formula	symmetry	system	functional	ΔH<sub>f</sub> [eV atom⁻¹]	lab value
Y2Ti3O9	Pna21	no spin	r2SCAN	-3.53	-
Eu<sub>5</sub>Zr<sub>3</sub>S<sub>12</sub>	No. 189	-	r2SCAN	-2.13	-
K2SeO3	P-3	-	r²SCAN+rVV10	-1.65	K2SeO3 (phase not stated): formation enthalpy = -979.5 kJ/mol (298 K)
GeAs (germanium arsenide)	No. 12	-	vdW-DF-cx	-0.03	-
KNa2GdBr6	R3	-	r2SCAN	-1.97	-
Mg<sub>9</sub>V<sub>10</sub>O<sub>24</sub>	No. 2	-	r²SCAN+U	-2.68	-
VSbO<sub>4</sub> (vanadium antimonate)	No. 60	-	r²SCAN+rVV10	-2.05	-
Gd<sub>24</sub>ScGa<sub>7</sub>O<sub>48</sub>	No. 8	-	r2SCAN	-3.39	-
MnAl<sub>4</sub>	No. 87	-	r2SCAN	-0.15	MnAl4 (P63/mmc): formation enthalpy = -108.4 kJ/mol
La<sub>2</sub>Al<sub>2</sub>Ge	No. 63	-	r²SCAN+rVV10	-0.73	-
KTP-type KCr(PO<sub>4</sub>)F	-	-	r²SCAN+U	-2.69	-
CsSbS2	P21/c	-	r²SCAN+rVV10	-0.89	-
Ca<sub>5</sub>Nb<sub>4</sub>O<sub>15</sub>	No. 165	-	r2SCAN	-3.15	-
W5B18P	P3m1	-	r2SCAN	-0.04	-
Ba<sub>2</sub>Ru<sub>7</sub>O<sub>18</sub>	No. 2	-	r2SCAN	-1.51	-
Hf<sub>2</sub>Co<sub>2</sub>Ga	No. 127	-	r2SCAN	-0.36	-
Pd2Te	Pnma	-	r²SCAN+rVV10	-0.32	-
RbScS<sub>2</sub>	No. 194	-	r2SCAN	-2.00	-
ThMg<sub>2</sub>Pd<sub>5</sub>	No. 139	-	r2SCAN	-0.81	-
BeCN<sub>2</sub>	No. 119	-	r2SCAN	-0.54	-
SrMgF<sub>4</sub> (strontium magnesium fluoride)	No. 36	-	r2SCAN	-4.04	-
LuZrCN	No. 123	-	r2SCAN	-1.47	-
Rb<sub>2</sub>Hg<sub>3</sub>Se<sub>4</sub>	No. 72	-	r²SCAN+rVV10	-0.71	-
MgV<sub>2</sub>O<sub>4</sub>	No. 88	-	r²SCAN+U	-2.70	-
HoSbTe3	R-3m	-	r²SCAN+rVV10	-0.85	-
Ho<sub>2</sub>Rh<sub>3</sub>Ga	No. 164	-	r2SCAN	-0.89	-
Ti<sub>5</sub>In<sub>2</sub>C<sub>3</sub>	No. 166	-	r2SCAN	-0.85	-
Mg2RhGe	F-43m	-	r2SCAN	-0.29	-
MoNiP	No. 189	-	r2SCAN	-0.58	-
PrFeGe<sub>2</sub>O<sub>7</sub>	No. 14	-	r²SCAN+U	-2.33	-
Zr<sub>36</sub>InGe<sub>17</sub>N<sub>18</sub>	No. 187	-	r2SCAN	-1.27	-
ordered ZnTe<sub>0.8</sub>S<sub>0.2</sub>	No. 44	-	HSE06	-0.66	-